Computed values

Crystal, Symmetry, System, Functional, Remark, Result, experimental value
MnFe₂Pd₃Ni₆, Pmm2, -, PET-OMat-S (machine-learned potential), -, atomic volume 12.4 Å^3/atom, -
In₂GaTe₂Se, Immm, -, PET-MAD-S 1.6 (machine-learned potential), without LO-TO splitting, ω_max(Γ) 134 cm-1, -
Cu₂MnGaSe₄, I4̄, +1.6% biaxial strain in the (001) plane, DFT-PBEsol, -, mean density of states in a window of roughly ±0.2 eV centred on E_F 0.353 states/eV per atom; near-E_F spin polarization 98.51 %; max. atomic spin moment m_s 4.069 μ_B, -
W3NbC4, P4/mmm, -, MACE-MPA-0 (machine-learned potential), without LO-TO splitting, ω_max(Γ) 623 cm-1, -
Mg2GeO4, Fd-3m, -, DFT-PBEsol, without LO-TO splitting, ω_max(Γ) 744 cm-1, "highest zone-centre phonon 777 cm⁻¹ (powder, Raman)"
LiScS₂, P6̄m2, -, GW (G0W0 from PBE), -, calculated min. direct gap 2.538 eV, -
IrRu₃Si₄, Pm, -, DFT-PBE, -, average nearest-neighbor distance at the 10-coordinate Ru site 2.660 Å, -
Ni₂RuGe, Fm3̄m, -, AM05, doubtful, net magnetization 0.00 μB per atom, -
tetragonal YC₂, I4/mmm, +3% biaxial strain in the (100) plane, rSCAN, -, mean density of states in a window of roughly ±0.2 eV centred on E_F 0.266 states/eV per atom; average electron speed at the Fermi level 8.913 10⁵ m/s, -
Ti₃Co₃Ge₂Si, P6̄2m, +0.5% biaxial strain in the (0001) plane, DFT (LDA), -, near-E_F spin polarization 7.47 %; max. atomic spin moment m_s 0.221 μ_B, -
AlWCo₄, F4̄3m, -, DFT-PBEsol, -, net magnetization 0.20 μB per atom, -
tetragonal perovskite LiLaTi₂O₆, -, -, MACE-MPA-0 (machine-learned potential), -, minimum optical phonon frequency ω_min at the Γ point (imaginary modes negative) -231.1 cm-1, -
lonsdaleite (C), P6₃/mmc, +1.6% biaxial strain in the (0001) plane, RPBE, -, calculated energy band gap 3.58 eV, "unstrained C (diamond, Fd-3m): band gap 5.5 eV"
Na₂LiAs₃S₆, P2/m, -, DFT-PBE, -, average nearest-neighbor distance at the 6-coordinate As site 2.652 Å, -
AlBN2, P3m1, -, DFT (LDA), -, atomic volume 8.1 Å^3/atom, -
Mg2Lu, P63/mmc, -, MACE-MPA-0 (machine-learned potential), -, atomic volume 25.4 Å^3/atom, -
Li₂TaAsO₆, P4/m, -, PET-OMAD-S (machine-learned potential), -, minimum optical phonon frequency ω_min at the Γ point (imaginary modes negative) -219.2 cm-1, -
Ca₃ZnO₄, R3̄m, -, MACE-MPA-0 (machine-learned potential), -, G_VRH 44.70 GPa; VRH-averaged elastic modulus E 119.0 GPa; ΔE (vs. Imm2 phase) -51.66 meV atom⁻¹; Poisson's ratio (Voigt–Reuss–Hill average) 0.331; longitudinal sound speed in the polycrystalline material 6.663 km/s; polycrystalline transverse sound velocity 3.353 km/s, -
Zn₂SnGeN₄, Pc, "+1.5% uniaxial strain along [001], other dimensions held", DFT (LDA), doubtful: the differences between the cells may be largely numerical noise or rounding, hole effective mass m_h* harmonically averaged over directions 0.285 m_e, -
Sn₂Si₃Ge₅, I4̄m2, +2.4% biaxial strain in the (001) plane, GFN1-xTB (tight binding), -, energy difference ΔE with respect to the unstrained lattice 7.988 meV atom⁻¹; avg. in-plane stress (+ = tension) 2.096 GPa, -
KMgBiH₆, P3m1, -, DFT-PBEsol, -, elastic stiffness coefficient c33 26.77 GPa; elastic stiffness coefficient c44 6.71 GPa; Poisson's ratio (Voigt–Reuss–Hill average) 0.252; longitudinal sound speed in the polycrystalline material 2.332 km/s; polycrystalline transverse sound velocity 1.342 km/s; θ_D from the mean sound velocity 181.2 K, -
C15 TaV₂, -, -, DFT (LDA), -, mean density of states in a window of roughly ±0.2 eV centred on E_F 1.290 states/eV per atom, -
PdNi₉Al₂, P4/mmm, -, DFT-PBE, -, cell parameter a 3.588 Å; length of lattice vector c 10.70 Å, -
BiNbSb₂O₁₀, Pm, on the lattice of TaNbSb2O10, DFT-PBEsol, doubtful, mean density of states in a window of roughly ±0.4 eV centred on E_F 0.090 states/eV per atom, -